Calculated properties

GaAlO3 in Cm, +0.75% biaxial strain parallel to (001); DFT (PBEsol); energy relative to the unstrained cell 1.072 meV/atom; mean in-plane stress, positive in tension 2.623 GPa
AuMn in Pm-3m; WC (remark: not the ground state); density of states within about 0.2 eV of the Fermi level 0.598 states/eV per atom; mean Fermi velocity 6.189 10⁵ m/s; spin polarisation near the Fermi level -47.18 %; largest spin moment on one atom 3.878 μB; vs measured: AuMn (phase not stated): ordered moment = 4.6 μB (for Mn, neutron diffraction)
HfWTi2O8 in Imm2, -1.6% uniaxial strain along [010]; DFT (r2SCAN); longest distance from Ti to its first shell of neighbours 1.996 Å; mean transverse strain 0.318 %
Cd3Cr4O6F6 in I-43m; PBE+U; energy of formation -1.94 eV/atom
Zr3VC4 in Pm-3m, in the unit cell of Zr3TaC4; DFT (PBEsol); net moment 0.00 μB/atom
fcc gold; DFT (PBE); elastic constant C44 26.00 GPa; Poisson's ratio (Hill average) 0.438; longitudinal speed of sound in a polycrystal 3.006 km/s; transverse speed of sound in a polycrystal 1.000 km/s; elastic Debye temperature 129.3 K; vs measured: C44 = 42 GPa (fcc), Poisson's ratio = 0.425 (300 K, fully annealed bulk), longitudinal speed of sound = 3.24 km/s (polycrystal, 295 K), transverse speed of sound = 1.2 km/s (polycrystal, 295 K), Debye temperature = 162 K (0 K, from elastic constants)
ZrFe6Ge6 in P6/mmm, ferromagnetic; DFT (LDA); density of states within about 0.4 eV of the Fermi level 0.982 states/eV per atom; spin polarisation near the Fermi level -27.03 %; largest spin moment on one atom 1.720 μB; vs measured: ZrFe6Ge6 (P6/mmm): ordered moment = 1.96 μB (for Fe, 2 K, powder neutron diffraction)
TaNbCo6 in P-6m2, +2.4% uniaxial strain along [0001], other dimensions held; DFT (PBEsol); mean distance to the nearest neighbour 2.452 Å; shortest distance from Ta to its first shell of neighbours 2.550 Å; longest distance from Ta to its first shell of neighbours 2.605 Å
cubic gallium monophosphide, biaxially strained by -3% in the (001) plane, cell otherwise fixed; PET-OMat-S (machine-learned potential) (remark: without LO-TO splitting); top optical phonon 373 cm-1; vs measured: unstrained GaP (F-43m): highest zone-centre phonon = 366 cm⁻¹ (300 K, infrared reflectivity)
Co3Pd in C2/m, +0.75% biaxial strain parallel to (001); DFT (PBEsol); longest distance from Co to its first shell of neighbours 2.737 Å
β′-AgZn in Pm-3m; PBE+D3(BJ); volume 15.2 Å³/atom; vs measured: volume = 15.72 Å³/atom (diffraction)
IrWO5 in Amm2; DFT (r2SCAN); lattice constant a 3.759 Å; lattice constant b 3.921 Å; lattice constant c 12.34 Å; density 8.324 g/cm³; mean distance to the nearest neighbour 1.886 Å; shortest distance from O to its first shell of neighbours 1.780 Å
anatase hafnium dioxide; SevenNet-0 (machine-learned potential); energy of formation -3.59 eV/atom; vs measured: HfO2 (monoclinic, P21/c): formation enthalpy = -1144.7 kJ/mol (298 K)
cubic perovskite BaNbO3; DFT (PBEsol); density of states within about 0.2 eV of the Fermi level 0.241 states/eV per atom; shear modulus (Hill average) 97.59 GPa; Young's modulus (Hill average) 249.3 GPa; elastic constant C11 349.9 GPa; elastic constant C12 104.7 GPa; elastic constant C44 83.72 GPa
TiCrP in P-62m; DFT (PBEsol); density of states within about 0.2 eV of the Fermi level 0.529 states/eV per atom
ordered AlAs0.5Sb0.5 in R3m; PET-OMat-S (machine-learned potential) (remark: without LO-TO splitting); top optical phonon 349 cm-1
Ru2CoNi in P2/m; LAK; net moment 1.34 μB/atom
B20 CoSi in P213; DFT (LDA) (remark: without LO-TO splitting); top optical phonon 450 cm-1; vs measured: highest zone-centre phonon = 420 cm⁻¹ (single crystal, infrared reflectivity)
HfVRe in Imma; DFT (PBE); density of states within about 0.2 eV of the Fermi level 0.510 states/eV per atom
ordered BaAgP0.5Sb0.5 in P-6m2; SevenNet-0 (machine-learned potential) (remark: without LO-TO splitting); top optical phonon 149 cm-1
InGa3Se2S2 in P3m1, at 3 GPa; optB86b-vdW; calculated band gap 1.01 eV
Ba2SrTi3O9 in Amm2; vdW-DF-cx; mean electron mass 0.76 m_e
Ti3Mo3Co7 in R3m; DFT (PBEsol); density of states within about 0.4 eV of the Fermi level 1.343 states/eV per atom
GaAl5Sb6 in Pmm2; DFT (r2SCAN); static permittivity 12.2